DFT results

compound	symmetry	system	theory	remark	result	measured
LaVNiP₂ (lanthanum vanadium nickel phosphide)	I4̄m2	Ca_{La} center, substituted fraction x = 1/5	PET-OMat-S (machine-learned potential)	-	substitution energy 0.7 eV	-
TiSi3C4	Amm2	Nb substituting for Ti, 1 in 6	DFT-HSE06	doubtful: a missing or small moment may come from starting with too little spin, or none	substitution energy 2.0 eV	-
dibarium trisilicate (Ba₂Si₃O₈)	P2₁/c	(100) surface, 12.4 Å thick layer	DFT-HSE06	-	computed smallest direct gap 5.314 eV	-
CsRbO (cesium rubidium oxide)	R3m	(112̄0) surface, 4.1 Å thick layer	DFT-PBEsol	-	mean distance to the nearest neighbour 2.553 Å; distance between the film's outermost nuclei 2.715 Å; shortest distance between two atoms 2.532 Å	-
intermetallic ZrNiGa	P6̄2m	-	DFT-PBEsol	-	volume 15 Å³/atom	-
ordered Mg₀.₂₅Zn₀.₇₅S₀.₂₅Se₀.₇₅	P3m1	(112̄0) surface, 6.0 Å thick layer	r²SCAN+SOC	doubtful: it includes the strain energy of another functional's geometry	surface energy 0.4 J/m2	-
TiTaMnIr	F-43m	-	DFT-PBEsol	-	volume 14 Å³/atom	-
intermetallic Sc₄Ru₃Pd	P4/mmm	neutral V_{Ru} center (site 2 of 3), periodic cell with 32 atoms	DFT-r2SCAN	-	density of states within about 0.4 eV of the Fermi level 0.460 states/eV per atom	-
Pd5HgP	P4/mmm	-	optB88-vdW	-	density of states within about 0.4 eV of the Fermi level 0.418 states/eV per atom	-
La4ZnCd2HgSi4	C2	-	DFT-PBEsol	-	density 6.798 g/cm³; mean distance to the nearest neighbour 2.729 Å; lattice constant a 6.116 Å; lattice constant b 15.14 Å; lattice constant c 6.112 Å; β of the conventional cell 91.14 °	-
intermetallic SrIrPdGa₂	P4/nmm	(100) surface, 4.3 Å thick layer	DFT (LDA)	-	work function 2.9 eV	-
potassium tantalate (KTaO₃)	Pm3̄m	-	DFT-HSE06	-	computed widest gap near the Fermi level 3.493 eV; computed gap between filled and empty levels 3.493 eV	band gap = 3.5 eV (powder, diffuse reflectance)
In₂SnO₅ (indium tin oxide)	Cmcm	(001) surface, 15.7 Å thick layer	DFT-HSE06	-	ionization energy 7.4 eV	-
MgZnS2	Pmc21	(010) surface, 13.5 Å film	DFT-r2SCAN	-	ionization energy 6.3 eV	-
MnCoO₄ (manganese cobalt oxide)	C2/m	nanosheet, 3L	HSE06+D3(BJ)	-	net moment 0.7 μB/atom	-
Al₂Zn₃Si₃N₈	Pm	-	DFT-r2SCAN	-	lattice constant a 5.443 Å; lattice constant b 3.062 Å; lattice constant c 10.20 Å	-